DFT results

Compound  Space group  Theory  Remark  Volume [Å³ per atom]  observed
beta-gallium oxide  C2/m  PET-OMAD-S (machine-learned potential)  -  11  volume 10.44 Å³/atom (273 K, diffraction)
PtNiGeSi  P2_1  DFT (PBE)  -  14  -
Si7Ge  R3  MACE-MPA-0 (machine-learned potential)  -  19  -
Mo5Se7Te3  Cm  PET-OMAD-S+D3(BJ) (machine-learned potential)  -  20  -
WMoReS6  Cm  r2SCAN+D3(BJ)  -  18  -
ZrPtSi (zirconium platinum silicide)  Pnma  DFT (PBE)  -  17  volume 16.17 Å³/atom (295 K, diffraction)
Cd2Zn3S5 (cadmium zinc sulfide)  R3m  DFT (PBEsol)  -  21  -
W-Mo compound WMo2  I4/mmm  DFT (PBEsol)  -  15  -
Ga3Sc2AlP3N3  Cm  RPBE  -  17  -
Ta-Mo compound TaMo  Pm-3m  revPBE  -  17  -
disilicon carbide  C222_1  non-SCC DFTB (tight binding)  -  15  -
Zr3TiO8  I-42m  DFT (r2SCAN)  -  11  -
In5PAs4  I-4  PET-OMat-S (machine-learned potential)  -  29  -
CdPb2Cl6 (cadmium lead chloride)  P-31m  PET-OMat-S (machine-learned potential)  -  30  -
thorium tetrachloride  I4_1/amd  CHGNet 0.3.0 (machine-learned potential)  -  30  volume 26.88 Å³/atom (diffraction)
NiAs-type nickel bismuthide  -  DFT (PBE)  -  20  -
V3Ta2NbC6 (vanadium tantalum niobium carbide)  P-6  PET-OMAD-S (machine-learned potential)  -  11  -
CuAu-ordered AlGaAs2  P-4m2  DFT (r2SCAN)  -  23  -
Si8Ge3C3Sn2  P3m1  MACE-MPA-0 (machine-learned potential)  doubtful: it relaxed to a cell whose proportions differ from the given one's by over 8%  18  -
MgSnSTe  R3m  DFT (LDA)  -  24  -
zinc-blende gallium antimonide  -  rev-vdW-DF2  -  30  -
SnGe (tin germanide)  R-3m  AM05  -  29  -
SbNbSe4  P2/m  PBE+D3(BJ)  -  24  -
MoSeTe  P-3m1  PET-MAD-S 1.6+D3(BJ) (machine-learned potential)  -  23  -
ZrMoN2  P-6m2  DFT (PBE)  -  11  -
cadmium tin arsenide  R-3m  DFT (PBEsol)  -  22  -
SnCd2Te3 (tin cadmium telluride)  I4/mmm  PET-OMat-S (machine-learned potential)  -  30  -
bismuth oxyselenide  Fmmm  rev-vdW-DF2  -  19  Bi2O2Se (I4/mmm): volume 18.49 Å³/atom (diffraction)
In2Al3As4Sb  R3m  DFT (PBE)  -  27  -
CdZnTe2 (cadmium zinc telluride)  P3m1  PET-OMAD-S (machine-learned potential)  -  31  -
Li-In-Ga compound Li3InGa  R3m  PET-OMat-S (machine-learned potential)  -  17  -
B4PN3  Pm-3m  GFN1-xTB (tight binding)  -  7  -